DFT results

| crystal | symmetry | case | method | remark | result | experiment |
|---|---|---|---|---|---|---|
| BaPt3Ag2 | P6/mmm | - | r2SCAN | - | DOS near EF (about ±0.2 eV) 0.302 states/eV per atom | - |
| Mg3Hg3S4Se2 | P3m1 | fixed Cd3Hg3S4Se2 cell | PET-OMAD-S+D3(BJ) (machine-learned potential) | - | minimum optical phonon frequency ω_min at the Γ point (imaginary modes negative) 18.84 cm⁻¹ | - |
| AgNaSn2F6 | R3 | - | PBEsol | without LO-TO splitting | highest optical phonon frequency at Γ 417 cm⁻¹ | - |
| CsLiZnSe2 | I-4m2 | - | LDA | - | Voigt–Reuss–Hill shear modulus 23.39 GPa; Hill-averaged Young's modulus 57.46 GPa; C11 74.60 GPa; C12 15.20 GPa; C13 22.95 GPa | - |
| ZnSc2HfO6 | R-3 | - | MACE-MPA-0 (machine-learned potential) | without LO-TO splitting | highest optical phonon frequency at Γ 623 cm⁻¹ | - |
| Ti3MoAl2 | P-3m1 | - | PET-MAD-S 1.6 (machine-learned potential) | without LO-TO splitting | highest optical phonon frequency at Γ 358 cm⁻¹ | - |
| B2 VRu | Pm-3m | +1.5% biaxial strain in the (110) plane | SevenNet-l3i5 (machine-learned potential) | - | volume 13.8 A^3/atom | unstrained VRu (Pm-3m): volume = 13.50 Å³/atom (diffraction) |
| InGa2Al3Sb6 | P3m1 | +1% (11-20) biaxial strain | AM05 | - | volume 30.5 A^3/atom | - |
| Cd3ZnS4 | Pmm2 | - | HSE06 | - | volume 24.0 A^3/atom | - |
| TaCr2Mn | F-43m | - | LDA | without LO-TO splitting | highest optical phonon frequency at Γ 285 cm⁻¹ | - |
| Ru3Al5 | Pmm2 | - | PBEsol | - | volume 14.1 A^3/atom | - |
| Zr2SnS2Se4 | P3m1 | +2.4% strain applied along the [11-20] axis | LDA | - | strain energy per atom 4.429 meV per atom; stress along the uniaxial loading direction (positive for tension) 2.556 GPa | - |